MACE-MPA-0 (machine-learned potential) run on zinc-blende mercuric selenide finished: Voigt–Reuss–Hill shear modulus = 13.29 GPa, Young's modulus (Voigt–Reuss–Hill average) = 35.90 GPa, elastic stiffness constant C11 = 48.87 GPa, elastic stiffness constant C12 = 35.49 GPa, elastic stiffness constant C44 = 20.99 GPa, Poisson's ratio (Voigt–Reuss–Hill average) = 0.350 [measured: shear modulus = 14.8 GPa (isotropic average of measured elastic constants), C11 = 69 GPa (0 K, 10 MHz ultrasonic pulse-echo), C12 = 43.1 GPa (at 300 K, by pulse-echo sound-velocity measurements), C44 = 22.7 GPa (zinc blende, 292 K, ultrasound), Poisson's ratio = 0.361 (isotropic average of measured elastic constants)]